Ca2Hg5In (Pmmn); DFT-r2SCAN; average volume per atom: 24.4 A^3/atom
Sm3IrIn5 (P-62m); DFT-PBEsol; average volume per atom: 24.1 A^3/atom
AlVO<sub>4</sub> (C2/m); r²SCAN+rVV10; average volume per atom: 10.5 A^3/atom
Ac<sub>3</sub>SiS<sub>2</sub> (Pmma); DFT-r2SCAN; average volume per atom: 30.7 A^3/atom
TaN (Pm); revTPSS; average volume per atom: 11.1 A^3/atom; vs experiment: TaN (P6/mmm): volume 11.28 Å³/atom (diffraction)
Bi<sub>2</sub>MgO<sub>4</sub> (R-3m); r²SCAN+rVV10; average volume per atom: 14.7 A^3/atom
GdBi<sub>17</sub>Te<sub>17</sub>Se<sub>18</sub>S (Cm); r²SCAN+rVV10; average volume per atom: 32.2 A^3/atom
GdLu<sub>3</sub>O<sub>6</sub> (Ia-3); DFT-r2SCAN; average volume per atom: 14.3 A^3/atom
La<sub>2</sub>TiVO<sub>6</sub> (P2<sub>1</sub>/c); r²SCAN+U; average volume per atom: 12.4 A^3/atom
Li<sub>3</sub>Ti<sub>3</sub>Ta<sub>5</sub>Ir<sub>8</sub>Si<sub>8</sub> (Amm2); DFT-r2SCAN; average volume per atom: 15.5 A^3/atom
scheelite-type TlReO<sub>4</sub>; DFT-HSE06; average volume per atom: 19.5 A^3/atom; vs experiment: TlReO4 (P21/c): volume 18.22 Å³/atom (diffraction)
Y4C3 (I-43d); DFT-r2SCAN; average volume per atom: 17.5 A^3/atom
Pt3Al (I4/mmm); DFT-r2SCAN; average volume per atom: 14.9 A^3/atom
Tc<sub>3</sub>GeAs<sub>6</sub> (R-3m); r²SCAN+rVV10; average volume per atom: 16.5 A^3/atom
Ti<sub>9</sub>C<sub>7</sub>Bi<sub>2</sub> (P-3m1); DFT-r2SCAN; average volume per atom: 12.6 A^3/atom
Zn18GaHf5Zr15N40 (P1); DFT-r2SCAN; average volume per atom: 12.4 A^3/atom